Calculated properties

Task: estimate the MACE-MPA-0 (machine-learned potential) result for Ti2PtAuIn2 in P-6m2.
Answer: volume 18.1 Å³ per atom

Task: estimate the PET-OMAD-S (machine-learned potential) result for IrRu3 in P6_3/mmc.
Answer: volume 13.5 Å³ per atom

Task: estimate the r²SCAN+D3(BJ) result for CdI2-type VI2 in P-3m1 (-1.5% uniaxial strain along [1-100]).
Answer: volume 32.1 Å³ per atom

Task: estimate the PET-OMat-S (machine-learned potential) result for YZn3Co2 in Cmmm.
Answer: volume 15.6 Å³ per atom

Task: estimate the PBEsol result for AgAlGeSe4 in I-4.
Answer: volume 24.3 Å³ per atom

Q: What does MACE-MPA-0 (machine-learned potential) give for Ba2ZrTiO6 in Fm-3m?
A: The volume is 14.2 Å³ per atom.

Task: estimate the LDA result for BaSbAsO6 in P312.
Answer: volume 14.2 Å³ per atom

Task: estimate the r²SCAN+rVV10 result for ZrCrGe in I4/mmm (remark: doubtful: the cells may be in different spin or electronic states, so their differences needn't come from the stated change).
Answer: volume 16.1 Å³ per atom

Task: estimate the r2SCAN result for Zn3CdHg2Se4Te2 in Cm.
Answer: volume 27.8 Å³ per atom

Task: estimate the HSE06 result for CoNiZn2 in I4/mmm.
Answer: volume 11.6 Å³ per atom

Q: What does PBEsol+D3 give for KHS in P21/m (+1.2% biaxial strain in the (001) plane)?
A: The volume is 22.1 Å³ per atom.

Q: What does r2SCAN give for ordered HgSe0.5Te0.5 in I-42d (remark: doubtful: two programs disagree under PBEsol)?
A: The volume is 32.4 Å³ per atom.

Task: estimate the HSE06 result for Mg2Pb2SSe3 in P3m1.
Answer: volume 31.5 Å³ per atom

Q: What does HSE06 give for Al5PAs2Sb2 in Imm2?
A: The volume is 24.8 Å³ per atom.

Task: estimate the PBEsol result for Hf4ZnC2S in P-6m2.
Answer: volume 15.3 Å³ per atom

Q: What does PET-MAD-S 1.6 (machine-learned potential) give for In2GeTe in I-42d (+0.8% biaxial strain in the (001) plane)?
A: The volume is 32.7 Å³ per atom.

Task: estimate the PBEsol result for MgCd2S2Se in Imm2 (at 2 GPa).
Answer: volume 24.3 Å³ per atom

Task: estimate the r2SCAN result for Pb4ZnS2Te3 in R3m.
Answer: volume 37.5 Å³ per atom

When unstrained MnPd (P4/mmm) is measured, the volume is 14.84 Å³/atom (diffraction).
Task: estimate the HSE06 result for L10 MnPd in P4/mmm (+0.5% biaxial strain in the (001) plane).
Answer: volume 15.5 Å³ per atom

Task: estimate the r2SCAN result for InAl4P3As2 in Imm2 (-3.6% isotropic strain within the (001) plane).
Answer: volume 21.6 Å³ per atom

Task: estimate the PBEsol result for La6Te4SO in C2/m (2 GPa).
Answer: volume 27.3 Å³ per atom

Task: estimate the SCAN+rVV10 result for Al4N2PAs in I-4.
Answer: volume 14.9 Å³ per atom

Task: estimate the SevenNet-0 (machine-learned potential) result for ordered Mg0.75Hg0.25O in Pmmm.
Answer: volume 11.2 Å³ per atom

Q: What does MS2 give for Mg2NiCu in Fm-3m?
A: The volume is 14.3 Å³ per atom.

Task: estimate the LDA result for KS8 in I-4m2.
Answer: volume 25.6 Å³ per atom

In experiments on VS (P63/mmc), the volume is 14.21 Å³/atom (diffraction).
Q: What does r²SCAN-L give for vanadium monosulfide (VS) in P-6m2?
A: The volume is 13.3 Å³ per atom.

In experiments on WSe2 (P63/mmc), the volume is 20.15 Å³/atom (diffraction).
Q: What does rev-vdW-DF2 give for 2H-tungsten diselenide in P6_3/mmc?
A: The volume is 20.6 Å³ per atom.

Q: What does r2SCAN give for rubidium hydrosulfide (RbHS) in Cmcm (+1% isotropic strain within the (001) plane)?
A: The volume is 26.3 Å³ per atom.

Task: estimate the PBEsol result for Cu2In2SeSTe2 in C2.
Answer: volume 25.8 Å³ per atom

Q: What does SevenNet-l3i5 (machine-learned potential) give for GaSiSb in P-3m1?
A: The volume is 25.8 Å³ per atom.

Q: What does SCAN give for RbRhSe2 in R3m?
A: The volume is 24.0 Å³ per atom.

As measured, BiInO3 (Pna21) has a volume of 13.99 Å³/atom (diffraction).
Task: estimate the LDA result for bismuth indate (BiInO3) in R3c.
Answer: volume 13.8 Å³ per atom